DFT results

cubic Li3 Sb1 (Pm-3n); MACE-MPA-0 (machine-learned potential); atomic volume 17.9 Å3/atom; vs measured: Li3 Sb1 (Fm-3m): volume = 17.64 Å³/atom (diffraction)
beta-TeO3, ε_[0001] = +2%, uniaxial; OFR2; atomic volume 11.6 Å3/atom; vs measured: unstrained TeO3 (R-3c): volume = 11.27 Å³/atom (diffraction)
cubic Cu7 Si1 (Fm-3m); GFN1-xTB (tight binding); atomic volume 13.9 Å3/atom
Hf2ZrTi3N6 (C2/m), -1.6% uniaxial strain along [100]; PBEsol; atomic volume 10.4 Å3/atom
hexagonal N1 W3 (P6322); TM; atomic volume 13.2 Å3/atom
ZnAl2O4 spinel (Fd-3m), biaxially strained by -1% in the (110) plane; r2SCAN+D3(BJ)-ATM; atomic volume 9.2 Å3/atom; vs measured: unstrained ZnAl2O4 (Fd-3m): volume = 9.44 Å³/atom (diffraction)
rhombohedral Ba1 In1 Pt1 Zn1 (R3m), ε_[0001] = +1.5%, uniaxial; r2SCAN; atomic volume 26.9 Å3/atom
La2NiZnC (P4/mmm); HSE06; atomic volume 21.2 Å3/atom
chalcopyrite CuInTe2; r2SCAN; atomic volume 30.3 Å3/atom; vs measured: volume = 29.33 Å³/atom (diffraction)
trigonal C4 Hf2 Si1 Ti1 (P3m1); PBEsol; atomic volume 13.7 Å3/atom
antiperovskite Sr3PbO (Pm-3m), biaxially strained by +1% in the (110) plane; AM05; atomic volume 27.5 Å3/atom; vs measured: unstrained Sr3PbO (Pm-3m): volume = 27.32 Å³/atom (diffraction)
monoclinic Al1 Ga2 In1 Se3 Te1 (Cm), biaxially strained by -0.8% in the (100) plane; r2SCAN+D3(BJ); atomic volume 27.3 Å3/atom
tetragonal Hf2 Ir1 (I4/mcm); AM05; atomic volume 19.2 Å3/atom
monoclinic Hf1 Li2 Se5 Sr2 (C2/m), biaxially strained by -0.5% in the (001) plane; PET-OMAD-S (machine-learned potential); atomic volume 23.5 Å3/atom
cubic Mn1 Si2 V1 (F-43m); r2SCAN (remark: doubtful); atomic volume 12.5 Å3/atom
trigonal Si1 Sn2 (P3m1); MS0; atomic volume 29.6 Å3/atom
monoclinic O5 Ta2 (C2/m); r2SCAN (remark: doubtful: a label or description may not fit the structure that was computed); atomic volume 17.5 Å3/atom; vs measured: O5 Ta2 (Pmmm): volume = 12.73 Å³/atom (diffraction)
SnGe5Si2 (Amm2); GFN1-xTB (tight binding); atomic volume 24.6 Å3/atom
trigonal Hf1 S4 Sn1 (P3m1); MACE-MPA-0+D3(BJ) (machine-learned potential); atomic volume 21.9 Å3/atom
hexagonal Ag2 Te1 (P63/mmc); SG4; atomic volume 24.1 Å3/atom; vs measured: Ag2 Te1 (P21/c): volume = 22.56 Å³/atom (297 K, diffraction)
cubic Cu1 Ir1 Ti1 Zn1 (F-43m); HSE06; atomic volume 14.0 Å3/atom
monoclinic Cs1 H3 Si1 (P21/m); PET-OMAD-S (machine-learned potential); atomic volume 19.4 Å3/atom
cubic Pd3 V1 (Pm-3m), ε_[111] = +0.75%, uniaxial; MEAM (force field) (remark: not the ground state); atomic volume 14.5 Å3/atom; vs measured: unstrained Pd3 V1 (I4/mmm): volume = 14.34 Å³/atom (diffraction)
cubic Al1 Ni1 Pd1 Zr1 (F-43m); HSE06; atomic volume 15.4 Å3/atom
tetragonal Al1 Pd2 Pt1 (P4/mmm); r2SCAN+SOC; atomic volume 14.5 Å3/atom
HfAgGa2 (P4/mmm); rSCAN; atomic volume 17.1 Å3/atom
monoclinic Ga2O3; LDA; atomic volume 10.3 Å3/atom; vs measured: volume = 10.44 Å³/atom (273 K, diffraction)
hexagonal Ge1 Ir3 Pt3 Si2 (P-62m); r2SCAN; atomic volume 14.6 Å3/atom
cubic perovskite BaMoO3 (Pm-3m), biaxially strained by +1.2% in the (001) plane; r2SCAN; atomic volume 13.4 Å3/atom
triclinic As3 Mg4 Sb5 (P1); r2SCAN; atomic volume 32.3 Å3/atom
rhombohedral F6 La1 Rh1 (R-3); r2SCAN; atomic volume 15.5 Å3/atom
monoclinic Ga3 In2 P4 Sb1 (Cm); r2SCAN; atomic volume 23.9 Å3/atom